DFT results

According to SCAN, Pb$_8$ScZr$_7$ (Cm, no. 8) has a calculated E$_g$ of 0.00 eV.
According to HSE06, V9Te2Se6 (P1) has a calculated E$_g$ of 0.00 eV.
At the HSE12s level, a (10-10) film of Fe6Co5Ni (about 10 Å thick ({211} on the underlying cubic axes), with Pt for the outermost Fe) shows a calculated E$_g$ of 0.00 eV.
According to HSE06, the Cd$_4$S$_3$Se (010) surface (C2/m, no. 12) (7.7 Å slab) has a calculated E$_g$ of 1.07 eV.
At the HISS level, a (010) surface slab of LaAcS$_4$ (thickness: approx. 8 Å, indexing: ordered cell, substitution: Y for outermost Ac) shows a calculated E$_g$ of 2.66 eV.
According to r2SCAN, the TaHf$_2$Ge$_6$ (001) surface (C222, no. 21) (6.9 Å slab) has a calculated E$_g$ of 0.00 eV.
At the HSE06 level, the Al$_4$CuAg (11-20) surface (P3m1, no. 156) (4.2 Å slab) shows a calculated E$_g$ of 0.00 eV.
At the PBEsol level, the Ga$_2$InSb$_3$ (110) surface (Cmc2$_1$, no. 36) (4.3 Å slab) shows a calculated E$_g$ of 1.34 eV.
At the r2SCAN level, AuCa$_2$O$_2$Cl (R-3m, no. 166) shows a calculated E$_g$ of 3.32 eV.
At the OFR2 level, Sn$_3$Zn$_3$Zr$_2$ (Pmmm, no. 47) shows a calculated E$_g$ of 0.00 eV.
According to PBE0@PBE, 2H-CdI2 (P-3m1) has a calculated E$_g$ of 3.93 eV. When CdI2 (P-3m1) is measured, the band gap is 3.48 eV (an indirect gap, at 77 K, by optical absorption, on a single crystal).
According to PBEsol, YSi$_2$ (Fddd, no. 70) has a calculated E$_g$ of 0.00 eV. In the lab, YSi2 (phase not stated) shows a band gap of 0 eV (metallic, no gap).
At the HSE06 level, AgCu$_3$Sb$_4$ (Cm, no. 8) shows a calculated E$_g$ of 0.00 eV.
At the HISS level, the InLaOSe$_2$ (110) surface (Aem2, no. 39) (10.6 Å slab) shows a calculated E$_g$ of 2.92 eV.
At the LDA level, the Ni$_8$Co$_3$ (100) surface (C2/m, no. 12) (11.3 Å slab) shows a calculated E$_g$ of 0.00 eV.
According to HISS, the SnCd$_2$SiP$_4$ (100) surface (I-4, no. 82) (11.5 Å slab) has a calculated E$_g$ of 1.71 eV.
At the HISS level, SbSeCl (C2/m) shows a calculated E$_g$ of 1.77 eV.
At the r2SCAN level, the Al$_4$Cu$_3$Co (110) surface (P4/mmm, no. 123) (4.1 Å slab) shows a calculated E$_g$ of 0.00 eV.
At the r²SCAN+SOC level, GaInMg$_4$Rh$_6$ (I4/mmm, no. 139) shows a calculated E$_g$ of 0.00 eV.
At the r2SCAN level, the (110) surface of LiCl (F-43m) (3.8 Å film) shows a calculated E$_g$ of 6.78 eV. In experiments on bulk LiCl (Fm-3m), the band gap is 9.4 eV.
At the HSE06 level, the TiGe (001) surface (Cmcm, no. 63) (12.8 Å slab) shows a calculated E$_g$ of 0.00 eV.
According to HSE06, the CuTiZr (100) surface (P4/nmm, no. 129) (4.6 Å slab) has a calculated E$_g$ of 0.00 eV.
According to CAM-B3LYP, Zn$_8$Hg$_2$S$_2$Te$_5$Se$_3$ (C2, no. 5) has a calculated E$_g$ of 4.37 eV.
According to HSEsol+SOC, Na$_3$Sr$_3$Sb$_2$Bi (P-62m, no. 189) has a calculated E$_g$ of 0.85 eV.